Computed values

| Formula | Symmetry | measured | Theory | ΔE$_{f}$ [eV per atom] |
|---|---|---|---|---|
| Na$_{2}$HgS$_{2}$ | I4/mmm | - | GGA-PBEsol | -0.75 |
| Ti2HfC2N | I4mm | - | LDA | -1.34 |
| Ni3Si | Pm-3m | formation enthalpy -149.1 kJ/mol (298 K) | LDA | -0.53 |
| MoGeSi | I4mm | - | r²SCAN | -0.26 |
| BaAu$_{5}$ | P6/mmm | - | LDA | -0.45 |
| K$_{7}$NaO$_{4}$ | P$\bar{4}$3m | - | GGA-PBEsol | -1.08 |
| cubic perovskite cesium cadmium bromide | - | CsCdBr3 (P63/mmc): formation enthalpy -743 kJ/mol (powder, 298.1 K, solution calorimetry) | SCAN | -1.56 |
| RuZr$_{3}$N$_{4}$ | I4/mmm | - | GGA-PBE | -1.18 |